DFT results

DFT (r2SCAN) predicts that Ba$_{3}$Zn$_{2}$Sb$_{4}$ (C2/m, No. 12) has a volume per atom of 33.8 Å3/atom.

DFT (r2SCAN) gives Hf3SnO8 (P1) (temperature: 300) a lattice thermal conductivity κ$_{L}$ in the c direction at 300 K from the phonon BTE with the r2SCAN functional of 6.10 W/m·K.

DFT (r2SCAN) predicts that ScHfRuRh (F-43m, No. 216) has a theoretical density of 10.64 g/cc, a cohesive energy per atom of 6.46 eV/atom and a Fermi-level density of states of 0.264 per eV per atom.

DFT (r2SCAN) gives a (310) slab of Hf$_{4}$NbN$_{4}$ (I4/m, No. 87) a surface energy per unit area of 1.82 J/m^2.

the Bethe-Salpeter equation for an X-ray absorption spectrum (on r2SCAN's bands) predicts that KCrO$_{3}$F (P1, No. 1) (element: O, site: O2) (remark: at one of O's 6 sites) has a Bethe–Salpeter O 1s photoabsorption cross section at the lowest-energy peak of 3.04 Mb.

r2SCAN+rVV10 predicts that a (10-14) slab of Sc$_{2}$InS (R-3m, No. 166) has a vacuum work function of 3.46 eV.

DFT (r2SCAN) gives CuMnO2 (C2/m) a volume per atom of 11.4 Å3/atom. Experimentally, it has a volume of 11.38 Å³/atom (diffraction).

Boltzmann equation in r2SCAN gives CaCN$_{2}$ (R-3m, No. 166) a coherence fraction κ$_{C}$/(κ$_{P}$ + κ$_{C}$) at 300 K from r2SCAN BTE calculations of 0.98 %, an anisotropy factor κ$_{lat}$(max)/κ$_{lat}$(min) at T = 300 K from the BTE with the r2SCAN meta-GGA of 1.03, a minimum over directions of the lattice thermal conductivity κ$_{l}$ at 300 K from r2SCAN Boltzmann transport of 15.57 W/m·K, a mean relative phonon linewidth at 300 K (BTE, r2SCAN) of 1.21 %, a r2SCAN BTE lattice thermal conductivity at 300 K, averaged over x, y and z of 15.75 W/m·K and an average lattice thermal conductivity at 300 K for a grain size of 20 nm (r2SCAN) of 7.08 W/m·K.

hybrid DFT (HSE06) gives Tl2CdGeTe4 (I-42m) a calculated band gap E$_{g}$ of 0.71 eV.

DFT (PBEsol) gives a (102)-oriented DyB2C2 surface (P4/mbm, No. 127) a surface energy per unit area of 2.01 J/m^2.

DFT (r2SCAN) gives Ca$_{2}$V$_{2}$O$_{7}$ (C2/m, No. 12) a rigidity modulus of 32 GPa and a modulus of elasticity of 84 GPa.

hybrid DFT (HSE06) predicts that Au2GeO3 (P212121) has an E$_{form}$ of -0.64 eV/atom.

DFT (r2SCAN) gives Hf$_{3}$SiC$_{2}$ (P6$_{3}$/mmc, No. 194) an E$_{form}$ of -0.96 eV/atom.

r2SCAN+U+rVV10 predicts that 2H-YCuO$_{2}$ (P6$_{3}$/mmc, No. 194) has a volume per atom of 15.2 Å3/atom.

DFT (r2SCAN) gives Nd$_{2}$Ta$_{2}$O$_{7}$Cl$_{2}$ (C2/m, No. 12) (remark: 4f levels left out) a calculated band gap E$_{g}$ of 3.67 eV.

DFT (r2SCAN) predicts that CaAu6Bi2 (P3m1) has a net magnetic moment μ of 0.00 μ_B/atom.

DFT (r2SCAN) gives a (110) slab of SrBiMn$_{2}$O$_{6}$ (I4mm, No. 107) a surface energy per unit area of 1.03 J/m^2.

r2SCANh gives ordered Hg$_{0.2}$Cd$_{0.8}$Te (R3m, No. 160) a volume per atom of 35.1 Å3/atom.

r2SCAN+rVV10 predicts that AgInGeSe$_{4}$ (I-4, No. 82) has a theoretical density of 5.59 g/cc, a decomposition energy ΔE$_{d}$ (compound minus competing phases) of -16 meV atom⁻¹ and a cohesive energy per atom of 3.39 eV/atom.

r2SCAN, without spin-orbit coupling, averaged at 300 K, over all directions gives chalcopyrite AgGaS$_{2}$ an average hole effective mass of 1.01 m_0.

Boltzmann equation in r2SCAN+U, with Tb's mass set to 45 predicts that double perovskite Tb$_{2}$NiMnO$_{6}$ (temperature: 300, grain: 50, mass of: Tb, mass: 45.0) (remark: without scattering by spins) has a Tr(κ$_{ph}$)/3 at T = 300 K from the phonon Boltzmann equation at the r2SCAN+U level, with one atomic species assigned a different mass of 8.94 W/m·K, a lattice thermal conductivity along the most conductive direction at 300 K from the Boltzmann transport equation (r2SCAN+U, atomic mass of one element changed) of 9.71 W/m·K, a lowest directional κ$_{L}$ at 300 K (r2SCAN+U, phonon BTE, one element's mass altered) of 8.52 W/m·K, a ratio of highest to lowest directional lattice thermal conductivity at 300 K from the Boltzmann transport equation with r2SCAN+U and a modified atomic mass for one element of 1.14, an average isotopically pure lattice thermal conductivity at 300 K (BTE, r2SCAN+U, atomic mass of one element modified) of 8.98 W/m·K and a lattice thermal conductivity along the a axis at 300 K from the Boltzmann transport equation using r²SCAN+U, with the mass of one element altered of 8.69 W/m·K.

a thermal average over PBEsol's bands (fitted to HSE06's) gives Cd$_{2}$ZnS$_{3}$ (Imm2, No. 44) an electron conductivity effective mass (HSE06) of 0.190 m_0.

r2SCAN+rVV10 predicts that SnAsTe3 (R3m) has a degree of current spin polarization (negative when minority-spin dominated) of 0.00 %, an rms group velocity of electrons at the Fermi energy of 5.39 10⁵ m/s, an ω$_{p}$,min over all directions of 3.16 eV, a bulk resistivity times mean free path, ρ$_{0λ}$ of 25.0 10⁻¹⁶ Ω m², a resistivity–mean free path product along the most favorable axis of 24.3 10⁻¹⁶ Ω m² and a resistivity scaling figure of merit ρ$_{0}$ × λ (worst axis) of 26.8 10⁻¹⁶ Ω m².

DFT (r2SCAN) gives stannite Cu$_{2}$ZnSiTe$_{4}$ a lattice thermal conductivity along the a axis at 300 K from the Boltzmann transport equation with r2SCAN of 9.25 W/m·K, a b-axis lattice thermal conductivity at 300 K from the Boltzmann transport equation with r2SCAN of 9.25 W/m·K, a lattice thermal conductivity κ$_{L}$ in the c direction at 300 K from the phonon BTE with the r2SCAN functional of 7.32 W/m·K, a phonon mean free path at which the normalized cumulative κ$_{L}$ reaches 0.5 (BTE with r2SCAN, T = 300 K) of 143.9 nm, a mean κ$_{lat}$ at 300 K with no phonon–isotope scattering (r2SCAN phonon BTE) of 8.83 W/m·K and a four-phonon contribution to the total scattering rate of heat-carrying phonons at 300 K (BTE, r2SCAN) of 15.3 %.

DFT (r2SCAN) gives Y4InN3 (Cmcm) a compression modulus of 117 GPa.

Boltzmann equation in r2SCAN predicts that X1-La$_{2}$SiO$_{5}$ has a coherence fraction κ$_{C}$/(κ$_{P}$ + κ$_{C}$) at 600 K from r2SCAN BTE calculations of 34.15 %, an anisotropy factor κ$_{lat}$(max)/κ$_{lat}$(min) at T = 600 K from the BTE with the r2SCAN meta-GGA of 1.28, a minimum over directions of the lattice thermal conductivity κ$_{l}$ at 600 K from r2SCAN Boltzmann transport of 1.67 W/m·K, a mean relative phonon linewidth at 600 K (BTE, r2SCAN) of 5.37 % and an average lattice thermal conductivity at 600 K (r2SCAN) of 1.87 W/m·K.

r2SCAN+U predicts that Ni$_{2}$Mn$_{3}$O$_{8}$ (R-3m, No. 166) (temperature: 300) (remark: without scattering by spins) has a phonon thermal conductivity κ$_{ph}$ in the direction where it is highest, from the Boltzmann equation with r2SCAN+U at 300 K of 23.57 W/m·K, a r2SCAN+U BTE mean phonon thermal conductivity at 300 K neglecting phonon-isotope scattering of 19.00 W/m·K, a BTE-calculated LTC along the a axis at 300 K using r2SCAN+U of 23.57 W/m·K, a b-axis lattice thermal conductivity κ$_{l}$ at T = 300 K from Boltzmann transport theory at the r²SCAN+U level of 23.57 W/m·K and a c-axis lattice thermal conductivity at 300 K from the Boltzmann transport equation with r2SCAN+U of 9.06 W/m·K.

an independent-particle absorption spectrum (r2SCAN+rVV10, shifted to HSE06's gap) gives CdZnGe2P4 (I-4) (gap: HSE06, wavelength: 589, thickness: 500) a calculated absorption onset relative to the band gap of 0.18 eV, a n(589 nm) of 3.71 and a Δn at 589 nm of 0.073.

the Bethe-Salpeter equation (on r2SCAN's bands) predicts that K$_{4}$MgF$_{6}$ (R-3c, No. 167) has a BSE binding energy of the lowest singlet exciton of 1.696 eV, a singlet–triplet energy gap ΔE$_{ST}$ of 146.9 meV, a polarization-maximized oscillator strength of the lowest bright excitonic transition of 4.8 per nm³, a total oscillator strength density of the lowest-lying bright exciton of 3.17 per nm³, an energy of the first non-dark singlet exciton relative to the lowest singlet of 67 meV and an energy of the first bright exciton relative to the lowest singlet exciton of 67 meV.

r2SCAN, intrinsic part, bands filled at 300 K predicts that Os$_{2}$Be$_{2}$Al (P4/mbm, No. 127) (remark: without its moments) has an unconventional spin Hall conductivity (r²SCAN, spin polarisation along the spin flow) of 157 ħ/e S/cm and a spin-Hall conductivity (SHC) at the r²SCAN level of 100 ħ/e S/cm.

DFT (r2SCAN) predicts that a (112) slab of Fe$_{7}$Ga (I4/mmm, No. 139) has a vacuum work function of 4.14 eV.

r2SCAN+rVV10 predicts that a (121) slab of Rb$_{4}$PbP$_{2}$Se$_{8}$ (Ibam, No. 72) has an ionization energy of 4.39 eV.